Simulation summary

[GGA-PBE] Ti₄ZnPbC₂ in #187: average volume per atom = 14.9 Å^3/atom
[GGA-PBEsol] SrBaRhO₄ in #107: average volume per atom = 14.3 Å^3/atom
[rev-vdW-DF2] HfNbCN in #123: average volume per atom = 11.3 Å^3/atom
[LDA] zinc blende GaN in #216: average volume per atom = 11.2 Å^3/atom; vs observed: GaN (P63mc): volume = 11.52 Å³/atom (diffraction)